DFT (PBE) gives ordered RbI₀.₅Br₀.₅ [P4/mmm] a ρ of 3.816 g/cm^3, an average nearest-neighbor distance of 3.736 Å, an a-axis lattice constant of 4.347 Å, a lattice constant c of 8.699 Å and an average of the 14 shortest interatomic distances from the Rb site of 4.016 Å.
rigid-ion Morse (force field) predicts that Ba₂TiSnO₆ [P4/mmm] ((100) biaxial strain, ε = -1.6%) has an atomic volume of 13.2 Å³ per atom.
PW91 predicts that a two-dimensional crystal of Hf₂S₂SeTe (strained +2.4% along both in-plane axes) has a computed electronic band gap of 0.23 eV.
DFT (PBEsol) predicts that a sheet of TaMoSe3S has an average nearest-neighbor distance of 2.473 Å, a thickness excluding van der Waals radii of 3.376 Å, an a-axis lattice constant of 3.325 Å, a b-axis lattice constant of 5.762 Å and an average of the 6 shortest interatomic distances from the Ta site of 2.526 Å.
MACE-MPA-0 (machine-learned potential) gives Mg3Cu2O5 [R-3m] a lowest ω_opt(Γ) (< 0 if imaginary) of -105.7 1/cm.
DFT (PBE) predicts that TaCo₂As [I4₁/amd] has an atomic volume of 13.5 Å³ per atom.
DFT (r2SCAN) predicts that SnSi5C3Ge3 [Cm] has a density of electronic states g(E) within roughly 0.4 eV on either side of the Fermi level of 0.203 states/eV per atom.
DFT (PBEsol) gives AuCuAl4 [Cccm] (+1.2% uniaxial strain along [100]) an atomic volume of 15.9 Å³ per atom.
rev-vdW-DF2 gives 1T-CrS₂ (uniaxial strain ε = +1.2% along [1-100]) a mean ε_trans of -0.354 %.
DFT (PBEsol) gives CoAuAgPb [R-3m] (at 5 GPa) a density of electronic states g(E) within roughly 0.2 eV on either side of the Fermi level of 0.962 states/eV per atom, a spin polarization near E_F of -67.40 % and a largest single-site spin moment (m_max) of 1.388 μ_B.
AM05 gives FePt [R-3m] a net magnetization of 1.58 μB/atom. In the lab, FePt (P4/mmm) shows a saturation moment per atom of 1.7 μB (magnetization).
DFT (PBEsol) gives Ni an atomic volume of 10.4 Å³ per atom. When it is measured, the volume is 10.94 Å³/atom (diffraction).
HSE06@PBE predicts that β-Li3N [P63/mmc] (+1.5% biaxial strain in the (10-10) plane) has a computed electronic band gap of 2.27 eV. Experiment gives unstrained Li3N (hexagonal alpha-Li3N, P6/mmm) a band gap of 2.18 eV (single crystal, optical measurement).
PET-OMat-S (machine-learned potential) predicts that Pb₂AsVO₆ [P4/mmm] (remark: without LO-TO splitting) has a highest-frequency Γ mode without LO–TO splitting of 493 1/cm.
DFT (PBE) gives a two-dimensional crystal of PbMgO₂ an average nearest-neighbor distance of 2.058 Å, a thickness excluding van der Waals radii of 6.726 Å, an a-axis lattice constant of 4.731 Å, a b-axis lattice constant of 5.097 Å and an average of the 4 shortest interatomic distances from the Pb site of 2.395 Å.
SevenNet-0 (machine-learned potential) predicts that CaMgFeH₆ [F-43m] ((110) biaxial strain, ε = +0.75%) has a strain energy of -1.044 meV atom⁻¹ and a half-trace of the in-plane stress tensor (compression negative) of 0.004 GPa.